Simulation summary

Ga2V2O7 (C2/m, No. 12), (110) facet, 9.7 Å thick film
functional: r2SCAN+rVV10
largest spin moment on one atom: 1.300 μB

CuWO4 (copper tungstate) (P21/c, No. 14)
functional: DFT-LDA
remark: not the ground state
largest spin moment on one atom: 0.001 μB
measured: CuWO4 (P-1): ordered moment 0.67 μB (for Cu)

Ga2GeO5 (Pnnm), Nb substituting for Ge, 1 in 4
functional: r2SCAN meta-GGA
remark: doubtful: differences from other cells or methods may come from unequal k-meshes, smearings or other settings
largest spin moment on one atom: 0.463 μB

VSn3SSe7 (Pm, No. 6)
functional: HISS
largest spin moment on one atom: 1.791 μB

DyAgCu4 (F-43m, No. 216)
functional: HSE06 hybrid DFT
largest spin moment on one atom: 4.563 μB

NaFeO6I (P312, No. 149), (11-20) facet, 10.0 Å thick film
functional: DFT (PBEsol)
largest spin moment on one atom: 2.793 μB

La2NiPtO6 (C2/m, No. 12), Pt_{La} (q = 0) defect, 30-atom supercell
functional: r2SCAN meta-GGA
remark: not the ground state
largest spin moment on one atom: 1.620 μB

MgSnF6 (R-3), Sb substituting for Sn, 1 in 4
functional: DFT (PBEsol)
remark: doubtful: differences from other cells or methods may come from unequal k-meshes, smearings or other settings
largest spin moment on one atom: 0.229 μB

Mg3HfTiMnN6 (C2, No. 5)
functional: DFT-LDA
largest spin moment on one atom: 2.604 μB

Rb5CoTeO2 (P4/mmm, No. 123)
functional: PBEsol+SOC
largest spin moment on one atom: 1.732 μB
largest orbital moment on one atom, in size: 0.025 μB

InZnVF6 (P312, No. 149)
functional: r2SCAN meta-GGA
largest spin moment on one atom: 1.688 μB

Mn7FeAl8 (I4/mmm, No. 139), dopants close together
functional: r2SCAN meta-GGA
remark: doubtful
largest spin moment on one atom: 3.362 μB

Ba2LaNbO6 (C2/m, No. 12), Ir_{Nb} defect, substituted fraction x = 1/4
functional: HISS
remark: doubtful: differences from other cells or methods may come from unequal k-meshes, smearings or other settings
largest spin moment on one atom: 1.126 μB

GdLuO3 (Pnma), (001) surface, 5.6 Å film
functional: DFT (PBEsol)
largest spin moment on one atom: 6.865 μB

Cs2SrMnBr6 (P-3m1)
functional: r2SCAN+rVV10
largest spin moment on one atom: 4.607 μB

wolframite-type magnesium molybdate, Si_{O} defect (next to 1 Mg and 2 Mo), substituted fraction x = 1/16
functional: HSE06 hybrid DFT
remark: doubtful: two programs disagree under PBEsol
largest spin moment on one atom: 0.555 μB

TlCoCl3 (P63/mmc), (10-10) surface, 17.6 Å film
functional: HSE06 hybrid DFT
largest spin moment on one atom: 2.698 μB

Sc5IrIn4 (P4/mmm, No. 123), (110) facet, 6.7 Å thick film
functional: r2SCAN meta-GGA
remark: doubtful: a missing or small moment may come from starting with too little spin, or none
largest spin moment on one atom: 0.205 μB

Y15RuO24 (R-3)
functional: WC
largest spin moment on one atom: 0.732 μB

Ca2CuF8 (C2/m), (100) surface, 4.4 Å film
functional: DFT (PBEsol)
largest spin moment on one atom: 0.505 μB

CuPN2 (I-42d), Mo substituting for P, 10% Mo
functional: HSE06 hybrid DFT
remark: doubtful: differences from other cells or methods may come from unequal k-meshes, smearings or other settings
largest spin moment on one atom: 0.569 μB

Rb2PuO2Br4 (C2/m, No. 12)
functional: DFT (PBEsol)
largest spin moment on one atom: 2.412 μB

SrVZnF6 (P312), (11-20) surface, 8.1 Å film
functional: HISS
largest spin moment on one atom: 2.458 μB

Ga4P3Sb (I-42m), neutral Sb vacancy, 32-atom cell
functional: AM05
largest spin moment on one atom: 0.071 μB

NaTi2Cl6 (P-31m)
functional: MGGAC
largest spin moment on one atom: 1.289 μB

NaNiAsO4 (P-1)
functional: DFT (PBEsol)
largest spin moment on one atom: 1.565 μB

H4FeO2Br2 (C2/m, No. 12)
functional: DFT (PBEsol)
largest spin moment on one atom: 3.366 μB

AlNbO4 (aluminum niobate) (F-43m, No. 216), F_{O} defect, substituted fraction x = 1/16
functional: DFT (PBEsol)
remark: doubtful: differences from other cells or methods may come from unequal k-meshes, smearings or other settings
largest spin moment on one atom: 0.421 μB

NaLi2CrO4 (I-42m, No. 121), (100) facet, 12.5 Å thick film
functional: r2SCAN meta-GGA
largest spin moment on one atom: 0.895 μB

FeC6N6H8O2 (C2/m, No. 12)
functional: LDA+U
largest spin moment on one atom: 3.465 μB

UCu2P2O10 (C2/m)
functional: r2SCAN meta-GGA
largest spin moment on one atom: 0.701 μB

Rb3FeO3 (C2/m)
functional: DFT (PBEsol)
largest spin moment on one atom: 3.372 μB